* Nb3V3Fe2 (R3m): PET-OMat-S (machine-learned potential) atomic volume 14.4 Å³ per atom
* 14H-SiC (P3m1): HSE06@PBE theoretical bandgap energy 2.76 eV; vs experiment: SiC (phase not stated): band gap = 3.0 eV (300 K, hexagonal polytype, c = 15.117 A)
* Al$_{4}$BiSb$_{3}$ (P-4m2): SevenNet-0+D3(BJ) (machine-learned potential) formation energy from the elements -0.03 eV/atom
* MgPb$_{4}$SnTe$_{6}$ (P-3m1), at the lattice parameters of Pb$_{4}$CdSnTe$_{6}$: PBE isotropic shear modulus μ (Hill approximation) 21.53 GPa, VRH-averaged elastic modulus E 54.42 GPa, elastic stiffness constant C$_{11}$ 63.66 GPa, elastic stiffness constant C$_{12}$ 22.86 GPa, elastic stiffness constant C$_{13}$ 28.48 GPa
* In2S3 (R-3m): r2SCAN+rVV10 atomic volume 22.4 Å³ per atom; vs experiment: In2S3 (R-3c): volume = 21.83 Å³/atom (diffraction)
* FeGe$_{3}$Y (Cmmm): PBE maximum atom-resolved spin moment 0.000 μB
* AlAs$_{2}$Ga$_{2}$P (I-4m2): PBEsol+D3(BJ) atomic volume 21.7 Å³ per atom
* WZ InP, +3% strain applied along the [0001] axis: revPBE atomic volume 27.9 Å³ per atom; vs experiment: unstrained InP (F-43m): volume = 25.03 Å³/atom (diffraction)
* CuRuTaTi (F-43m): optB88-vdW DOS near E$_{F}$ (about ±0.2 eV) 0.825 states/eV per atom, mean magnitude of the group velocity on the Fermi surface 2.663 10⁵ m/s
* Co$_{3}$RuSi$_{8}$ (Cmmm): PBEsol softest optical mode frequency at q = 0 (negative if unstable) -74.07 cm^-1
* K5NaSe3 (P-62m): r²SCAN theoretical density 2.309 g/cc, mean NN distance 3.074 Å, lattice parameter a 8.931 Å, unit-cell edge length c 4.741 Å, mean distance between the K site and its first-shell neighbors 3.439 Å
* C$_{5}$Si$_{4}$Sn (Imm2), under biaxial strain of +0.5% in the (001) plane: PBEsol hole effective mass (harmonic mean over directions) 0.591 m0, elastic strain energy 0.640 meV/atom, mean biaxial stress (tension positive) 1.869 GPa